Simulation summary

formula & space group & case & experimental value & functional & remark & result \\
\hline
VNb3S4Se4 & P-3m1 & -2% biaxial strain in the (0001) plane & - & PBE+D3(BJ) & - & a 3.276 Å; cell length c 23.82 Å; crystal density 5.804 g/cm³; ⟨dNN⟩ 2.479 Å; distance from selenium to the closest atom in its first coordination shell 2.468 Å; longest Se–neighbour distance in the first coordination sphere 2.583 Å \\
CdZnS2 & P3m1 & - & - & GGA-PBEsol & - & a 3.932 Å; cell length c 13.04 Å; crystal density 4.603 g/cm³; ⟨dNN⟩ 2.386 Å; distance from cadmium to the closest atom in its first coordination shell 2.477 Å; longest Cd–neighbour distance in the first coordination sphere 2.507 Å \\
Y3In3AlGaN8 & No. 8 & uniaxial strain ∥ [001]: -1.2% & - & LDA & - & a 21.09 Å; b 3.272 Å; cell length c 5.584 Å; crystal density 7.094 g/cm³; ⟨dNN⟩ 2.221 Å; distance from aluminum to the closest atom in its first coordination shell 2.035 Å \\
lead zirconium oxide PbZrO3 & No. 38 & -1% biaxial strain parallel to (001) & PbZrO3 (Amm2): a = 4.134, b = 5.89, c = 5.897 Å (diffraction, on the paper's own axes); unstrained PbZrO3 (Pbam): density = 8.3 g/cm³ & GGA-PBE & - & a 4.124 Å; b 5.867 Å; cell length c 6.137 Å; crystal density 7.748 g/cm³; ⟨dNN⟩ 2.107 Å; distance from zirconium to the closest atom in its first coordination shell 2.022 Å \\
AlBN2 & No. 160 & +0.5% biaxial strain parallel to (0001) & - & GGA-PBE & - & a 2.880 Å; cell length c 14.04 Å; crystal density 3.248 g/cm³; ⟨dNN⟩ 1.653 Å; distance from aluminum to the closest atom in its first coordination shell 1.819 Å; longest Al–neighbour distance in the first coordination sphere 1.888 Å \\
Fe-Pt-Ni compound Fe3PtNi2 & No. 12 & +3% biaxial strain parallel to (001) & - & GGA-PBE & - & a 8.464 Å; b 3.751 Å; cell length c 5.112 Å; crystal density 10.56 g/cm³; ⟨dNN⟩ 2.516 Å; distance from iron to the closest atom in its first coordination shell 2.497 Å \\
thallium cerium fluoride Tl3CeF6 & No. 225 & pressure: 2 GPa & - & GGA-PBEsol & - & a 9.486 Å; crystal density 6.749 g/cm³; ⟨dNN⟩ 2.470 Å; distance from cerium to the closest atom in its first coordination shell 2.207 Å; longest Ce–neighbour distance in the first coordination sphere 2.207 Å; relative change in volume ΔV/V0 -5.294 % \\
GeSiCSn & No. 25 & - & - & GGA-PBEsol & - & a 3.237 Å; b 3.970 Å; cell length c 5.552 Å; crystal density 5.385 g/cm³; ⟨dNN⟩ 2.114 Å \\
Pd-Au-Ag compound PdAuAg2 & No. 25 & -1% biaxial strain parallel to (001) & - & GGA-PBEsol & - & a 2.804 Å; b 4.634 Å; cell length c 4.911 Å; crystal density 13.51 g/cm³; ⟨dNN⟩ 2.802 Å; distance from gold to the closest atom in its first coordination shell 2.804 Å \\
hafnium niobium nitride HfNb5N6 & No. 187 & - & - & GGA-PBEsol & - & a 2.976 Å; cell length c 16.48 Å; crystal density 9.548 g/cm³; ⟨dNN⟩ 2.191 Å \\
Eu2In2O2S3 & No. 12 & - & - & PBE+U & - & a 12.76 Å; b 3.910 Å; cell length c 9.395 Å; lattice angle β of the conventional cell 124.9 deg \\
lithium indium iron oxide LiInFe4O8 & No. 216 & - & - & GGA-PBEsol & not the ground state & a 8.454 Å; crystal density 5.201 g/cm³; ⟨dNN⟩ 2.004 Å \\
PtNiGeSi & No. 4 & - & - & GGA-PBEsol & - & a 4.918 Å; b 4.546 Å; cell length c 5.019 Å; crystal density 10.65 g/cm³; ⟨dNN⟩ 2.399 Å; lattice angle β of the conventional cell 99.87 deg \\
ruthenium cobalt nickel silicide RuCo2NiSi8 & No. 123 & pressure: 6 GPa & - & GGA-PBEsol & - & a 5.310 Å; cell length c 5.439 Å; crystal density 5.439 g/cm³; ⟨dNN⟩ 2.296 Å; distance from cobalt to the closest atom in its first coordination shell 2.284 Å; longest Co–neighbour distance in the first coordination sphere 2.284 Å \\
titanium platinum nickel silicide Ti2PtNiSi2 & No. 31 & +1.5% biaxial strain parallel to (010) & - & GGA-PBEsol & - & a 3.756 Å; b 6.116 Å; cell length c 7.281 Å; crystal density 8.055 g/cm³; ⟨dNN⟩ 2.444 Å; distance from nickel to the closest atom in its first coordination shell 2.365 Å \\
hafnium cobalt nickel silicide Hf3CoNiSi3 & No. 38 & +1.6% biaxial strain parallel to (001) & - & GGA-PBE & - & a 13.05 Å; b 3.891 Å; cell length c 9.746 Å; crystal density 9.901 g/cm³; ⟨dNN⟩ 2.470 Å; distance from hafnium to the closest atom in its first coordination shell 2.725 Å \\
Ru-Rh compound Ru3Rh & No. 187 & - & - & GGA-PBE & - & a 2.722 Å; cell length c 8.628 Å; crystal density 12.18 g/cm³; ⟨dNN⟩ 2.650 Å; distance from rhodium to the closest atom in its first coordination shell 2.707 Å; longest Rh–neighbour distance in the first coordination sphere 2.722 Å \\
magnesium tantalum niobium oxide MgTaNbO6 & No. 102 & +1.5% biaxial strain parallel to (001) & - & GGA-PBEsol & - & a 4.797 Å; cell length c 9.085 Å; crystal density 6.263 g/cm³; ⟨dNN⟩ 1.991 Å; distance from magnesium to the closest atom in its first coordination shell 2.112 Å; longest Mg–neighbour distance in the first coordination sphere 2.117 Å \\
scandium indium oxide ScInO3 & No. 161 & - & - & GGA-PBEsol & - & a 5.401 Å; cell length c 14.41 Å; crystal density 5.687 g/cm³; ⟨dNN⟩ 2.070 Å; distance from oxygen to the closest atom in its first coordination shell 2.055 Å; longest O–neighbour distance in the first coordination sphere 2.271 Å \\
sodium lanthanum titanium oxide NaLaTi2O6 & No. 123 & uniaxial strain ∥ [010]: +2.4% & - & GGA-PBEsol & - & a 3.894 Å; cell length c 7.747 Å; crystal density 5.002 g/cm³; ⟨dNN⟩ 2.052 Å; distance from lanthanum to the closest atom in its first coordination shell 2.620 Å; longest La–neighbour distance in the first coordination sphere 2.793 Å \\
L12 PtNi3 & No. 221 & - & a = 3.67 Å (cP4) & GGA-PBEsol & - & a 3.599 Å; crystal density 13.22 g/cm³; ⟨dNN⟩ 2.545 Å \\
scandium indium nitride Sc5InN6 & No. 10 & uniaxial strain ∥ [010]: +1% & - & GGA-PBE & - & a 5.554 Å; b 3.251 Å; cell length c 7.850 Å; crystal density 4.963 g/cm³; ⟨dNN⟩ 2.246 Å; distance from nitrogen to the closest atom in its first coordination shell 2.208 Å \\
VRuSi & F-43m & - & - & GGA-PBEsol & - & a 5.657 Å; crystal density 6.609 g/cm³; ⟨dNN⟩ 2.449 Å \\
Mo-Cu compound Mo6Cu7 & No. 166 & +3% biaxial strain parallel to (0001) & - & GGA-PBEsol & - & a 4.917 Å; cell length c 25.18 Å; crystal density 9.643 g/cm³; ⟨dNN⟩ 2.459 Å; distance from molybdenum to the closest atom in its first coordination shell 2.356 Å; longest Mo–neighbour distance in the first coordination sphere 3.080 Å \\
Ge2SbGaTe5 & No. 156 & - & - & rev-vdW-DF2 & - & a 4.195 Å; cell length c 16.77 Å; crystal density 6.334 g/cm³; ⟨dNN⟩ 2.928 Å; distance from antimony to the closest atom in its first coordination shell 3.003 Å; longest Sb–neighbour distance in the first coordination sphere 3.186 Å \\
Sm-La-Fe-Sn compound SmLaFe2Sn4 & No. 63 & - & - & GGA-PBE & - & a 4.517 Å; b 17.37 Å; cell length c 9.697 Å \\
ordered Zr0.5Ti0.5Si2 & No. 38 & - & - & GGA-PBE & - & a 3.628 Å; b 3.623 Å; cell length c 14.23 Å; crystal density 4.464 g/cm³; ⟨dNN⟩ 2.544 Å; distance from titanium to the closest atom in its first coordination shell 2.622 Å \\
gallium antimonide GaSb & No. 166 & pressure: 2 GPa & GaSb (F-43m) at ambient pressure: density = 5.619 g/cm³ (single crystal, 293 K) & r²SCAN & - & a 3.295 Å; cell length c 14.62 Å; crystal density 6.941 g/cm³; ⟨dNN⟩ 3.091 Å; shortest distance between gallium and a neighbouring atom 3.091 Å \\
Ba2TiSnO6 & P4/mmm & -3% biaxial strain in the (110) plane & - & GGA-PBE & - & a 4.097 Å; cell length c 7.951 Å; crystal density 6.694 g/cm³; ⟨dNN⟩ 2.162 Å; distance from titanium to the closest atom in its first coordination shell 1.916 Å; longest Ti–neighbour distance in the first coordination sphere 2.048 Å \\
copper vanadium manganese oxide Cu4VMn3O8 & No. 12 & - & - & PBE+U & - & a 11.44 Å; b 5.940 Å; cell length c 6.098 Å; lattice angle β of the conventional cell 122.1 deg \\
CsSnIBr2 perovskite & No. 123 & uniaxial strain ∥ [110]: -1% & - & r²SCAN & - & a 5.834 Å; cell length c 6.262 Å; crystal density 4.195 g/cm³; ⟨dNN⟩ 3.195 Å; distance from tin to the closest atom in its first coordination shell 2.917 Å; longest Sn–neighbour distance in the first coordination sphere 3.131 Å \\
L12 Ni3Fe & - & - & a = 3.552 Å (Cu3Au (L1_2) type, ordered state) & GGA-PBEsol & - & a 3.488 Å; crystal density 9.076 g/cm³; ⟨dNN⟩ 2.466 Å \\